Computed values

1. TiFe2In (P4/mmm), spins parallel: HSE06 DOS within ~0.4 eV of E_F 0.373 states/eV per atom, spin polarization around the Fermi energy -28.87 %, max. atomic spin moment m_s 2.791 μB
2. monoclinic Mg2V3O8 (magnesium vanadium oxide) (#12), (001)-plane biaxial strain: +1.5%: PBEsol DOS within ~0.4 eV of E_F 0.342 states/eV per atom, spin polarization around the Fermi energy 49.31 %, max. atomic spin moment m_s 0.830 μB, energy difference ΔE with respect to the unstrained lattice 2.572 meV atom⁻¹, average in-plane stress (σ_xx + σ_yy)/2 (tensile > 0) 3.120 GPa
3. Sr2CuFeO3Se (P4/nmm), on the lattice of Ca2CuFeO3Se: PBEsol DOS within ~0.4 eV of E_F 0.356 states/eV per atom, spin polarization around the Fermi energy -62.75 %, max. atomic spin moment m_s 3.340 μB; vs observed: unstrained Sr2CuFeO3Se (P4/nmm): ordered moment 4.07 μB (for Fe, 1.5 K, neutron powder diffraction)
4. monoclinic Ti8Si2C3N (#8): r2SCAN DOS within ~0.4 eV of E_F 0.441 states/eV per atom
5. tetragonal Fe3Co4Ni5 intermetallic (#123): LDA DOS within ~0.4 eV of E_F 0.975 states/eV per atom, spin polarization around the Fermi energy -42.98 %, max. atomic spin moment m_s 2.767 μB
6. monoclinic NbSn3S2Se6 (#10), -1% uniaxial deformation along [001]: rev-vdW-DF2 DOS within ~0.4 eV of E_F 0.296 states/eV per atom, energy difference ΔE with respect to the unstrained lattice 0.760 meV atom⁻¹, uniaxial stress σ (positive in tension) -0.917 GPa
7. tetragonal CrPt2 intermetallic (#139): MS1 DOS within ~0.4 eV of E_F 0.562 states/eV per atom, max. atomic spin moment m_s 2.521 μB
8. Sn4Ta4TeSe3 (I4mm), +2% biaxial strain in the (001) plane: rev-vdW-DF2 DOS within ~0.4 eV of E_F 0.403 states/eV per atom
9. orthorhombic MgSn2HgSe4 (magnesium tin mercury selenide) (#74), Imma atomic arrangement with 62% mixed pairs: PBEsol DOS within ~0.4 eV of E_F 0.258 states/eV per atom, configurational energy (P2/m ordering taken as zero) 8.015 meV atom⁻¹
10. tetragonal Sc2CrNi9 intermetallic (#123), +1.5% [001] uniaxial strain, lateral dimensions fixed: BEEF-vdW DOS within ~0.4 eV of E_F 1.035 states/eV per atom, spin polarization around the Fermi energy 33.54 %, max. atomic spin moment m_s 1.804 μB, energy difference ΔE with respect to the unstrained lattice 1.877 meV atom⁻¹, uniaxial stress σ (positive in tension) 3.197 GPa
11. tetragonal MgNi2Si3 (magnesium nickel silicide) (#139): r2SCAN DOS within ~0.4 eV of E_F 0.459 states/eV per atom
12. Ti2MoCo6Ni3 (R3m): vdW-DF3-opt1 DOS within ~0.4 eV of E_F 1.004 states/eV per atom
13. orthorhombic Co10NiPtAl4 intermetallic (#44), -4.5% [100] uniaxial strain, lateral dimensions fixed: PBEsol DOS within ~0.4 eV of E_F 1.188 states/eV per atom, spin polarization around the Fermi energy -55.81 %, max. atomic spin moment m_s 1.323 μB, uniaxial stress σ (positive in tension) -17.90 GPa
14. orthorhombic Zr3Co4Ge2Si2 (#71): BLYP DOS within ~0.4 eV of E_F 0.703 states/eV per atom
15. orthorhombic Cu2CdSnTe4 (copper cadmium tin telluride) (#39): PBEsol (remark: doubtful: it relaxed to a cell whose proportions differ from the given one's by over 8%) DOS within ~0.4 eV of E_F 0.334 states/eV per atom, arithmetic mean of the Voigt and Reuss shear moduli 14.90 GPa, Young's modulus (Voigt–Reuss–Hill average) 40.57 GPa, highest Γ-point phonon frequency of the simulation cell 190.6 cm-1, configurational energy (I-42m ordering taken as zero) 46.23 meV atom⁻¹, isotropic Poisson ratio (VRH) 0.361
16. rhombohedral Pt3PdTe8 (platinum palladium telluride) (#166), same cell size and shape as Pt3PdSe8: rMS-RPBEl DOS within ~0.4 eV of E_F 0.437 states/eV per atom
17. orthorhombic Nb15Mn intermetallic (#65): SOGGA DOS within ~0.4 eV of E_F 1.277 states/eV per atom
18. orthorhombic NiGe2 (nickel germanide) (#64), +2.25% shear deformation between [100] and [010]: MGGAC DOS within ~0.4 eV of E_F 0.351 states/eV per atom
19. rhombohedral Hf2Nb2WC5 (hafnium niobium tungsten carbide) (#160): PBEsol DOS within ~0.4 eV of E_F 0.292 states/eV per atom
20. trigonal Nb3PtS8 (niobium platinum sulfide) (#164): HSE06+D3(BJ) DOS within ~0.4 eV of E_F 0.344 states/eV per atom
21. monoclinic CuAsSe4 (#15): AM05 DOS within ~0.4 eV of E_F 0.284 states/eV per atom
22. hexagonal WTa3Te8 (tungsten tantalum telluride) (#187): optB88-vdW DOS within ~0.4 eV of E_F 0.584 states/eV per atom
23. tetragonal ReNiSn intermetallic (#111): r2SCAN DOS within ~0.4 eV of E_F 1.005 states/eV per atom, configurational energy (F-43m ordering taken as zero) 49.72 meV atom⁻¹
24. monoclinic MoAu5 intermetallic (#10): HISS DOS within ~0.4 eV of E_F 0.282 states/eV per atom, max. atomic spin moment m_s 2.994 μB